C3H5KN4O3S (P21/c): theory against experiment

Volume: calculated: r2SCAN+rVV10 10.93 Å³/atom | expt.: 11.60 Å³/atom (294 K, diffraction)